{"compound": "CaMg2NSb", "space_group": "P4/mmm, no. 123", "method": "r2SCAN meta-GGA", "volume per atom [Å³/atom]": 18.6}
{"compound": "As3BNb4", "space_group": "R3m, no. 160", "method": "r2SCAN meta-GGA", "volume per atom [Å³/atom]": 16.2}
{"compound": "Co2CsSb2", "space_group": "I4/mmm, no. 139", "method": "r2SCAN meta-GGA", "volume per atom [Å³/atom]": 27.5}
{"compound": "HNaO3Te", "space_group": "P-1, no. 2", "method": "HSE06 hybrid DFT", "volume per atom [Å³/atom]": 15.6}
{"compound": "B2V", "space_group": "I4_1/amd, no. 141", "method": "r2SCAN meta-GGA", "volume per atom [Å³/atom]": 7.8, "experiment": "B2V (P6/mmm): volume 7.93 Å³/atom (295 K, diffraction)"}
{"compound": "MgSi3Y4", "space_group": "P-31m, no. 162", "method": "r2SCAN meta-GGA", "volume per atom [Å³/atom]": 23.6}
{"compound": "Lu2O2Sb", "space_group": "I4/mmm, no. 139", "method": "r2SCAN+rVV10", "volume per atom [Å³/atom]": 18.2}
{"compound": "AgSb2Se3I", "space_group": "P21/m", "method": "r2SCAN meta-GGA", "volume per atom [Å³/atom]": 29.4}
{"compound": "ClOSb", "space_group": "C2/m, no. 12", "method": "r2SCAN meta-GGA", "volume per atom [Å³/atom]": 22.9, "experiment": "ClOSb (P21/c): volume 22.66 Å³/atom (diffraction)"}
{"compound": "BrI3OSr3", "space_group": "P-1, no. 2", "method": "r2SCAN+rVV10", "volume per atom [Å³/atom]": 32.6}
{"compound": "RbTi2SbO6", "space_group": "Amm2", "method": "DFT-LDA", "volume per atom [Å³/atom]": 12.1}
{"compound": "Li2PO2N", "space_group": "Cmc21", "method": "r2SCAN meta-GGA", "volume per atom [Å³/atom]": 9.5}
{"compound": "ScBeSi", "space_group": "P63/mmc", "method": "r2SCAN meta-GGA", "volume per atom [Å³/atom]": 15.1}
{"compound": "BaCdTe2", "space_group": "I4/mcm, no. 140", "method": "r2SCAN+rVV10", "volume per atom [Å³/atom]": 33.1}
{"compound": "BaF2H2Mg", "space_group": "Cmc2_1, no. 36", "method": "r2SCAN+rVV10", "volume per atom [Å³/atom]": 14.2}
{"compound": "BaBiCa", "space_group": "I4/mmm, no. 139", "method": "r2SCAN+rVV10", "volume per atom [Å³/atom]": 38.9}
{"compound": "Cr2S3", "space_group": "C2/m, no. 12", "method": "r2SCAN+rVV10", "volume per atom [Å³/atom]": 17.4}
{"compound": "Y2NbRu3", "space_group": "R-3m", "method": "r2SCAN meta-GGA", "volume per atom [Å³/atom]": 18.7}
{"compound": "BaSrInNbO6", "space_group": "F-43m", "method": "r2SCAN meta-GGA", "volume per atom [Å³/atom]": 14.0}
{"compound": "BaCu2Sb2", "space_group": "I4/mmm, no. 139", "method": "r2SCAN+rVV10", "volume per atom [Å³/atom]": 23.3}
{"compound": "SrPtP", "space_group": "P63/mmc", "method": "r2SCAN+rVV10", "volume per atom [Å³/atom]": 21.7}
{"compound": "AuScSi", "space_group": "P-6m2, no. 187", "method": "r2SCAN meta-GGA", "volume per atom [Å³/atom]": 17.7, "experiment": "volume 17.42 Å³/atom (diffraction)"}
{"compound": "Ag2ClGaS2", "space_group": "Cmc2_1, no. 36", "method": "r2SCAN+rVV10", "volume per atom [Å³/atom]": 21.8}
{"compound": "AsLiMn", "space_group": "R-3m, no. 166", "method": "r2SCAN meta-GGA", "volume per atom [Å³/atom]": 18.3, "experiment": "AsLiMn (P4/nmm): volume 18.72 Å³/atom (diffraction)"}
{"compound": "Sr7CaSi4S16", "space_group": "P1", "method": "r2SCAN meta-GGA", "volume per atom [Å³/atom]": 24.5}
{"compound": "Be4CaLaRu4", "space_group": "P4/mmm, no. 123", "method": "r2SCAN+rVV10", "volume per atom [Å³/atom]": 15.8}
{"compound": "Ge3Si", "space_group": "P3m1", "method": "r2SCAN+rVV10", "volume per atom [Å³/atom]": 21.8}
{"compound": "O5PTa", "space_group": "Pna2_1, no. 33", "method": "r2SCAN meta-GGA", "volume per atom [Å³/atom]": 14.5, "experiment": "O5PTa (P21/c): volume 14.08 Å³/atom (diffraction)"}
{"compound": "B2Ir2Lu", "space_group": "I4/mmm, no. 139", "method": "DFT (PBEsol)", "volume per atom [Å³/atom]": 12.7}
{"compound": "LiScIn2Br6", "space_group": "Fm-3m", "method": "r2SCAN+rVV10", "volume per atom [Å³/atom]": 28.9}
{"compound": "Y3In5", "space_group": "Cmcm", "method": "r2SCAN meta-GGA", "volume per atom [Å³/atom]": 25.8}
{"compound": "Ga4P4S13Se3", "space_group": "P1, no. 1", "method": "r2SCAN+rVV10", "volume per atom [Å³/atom]": 22.8}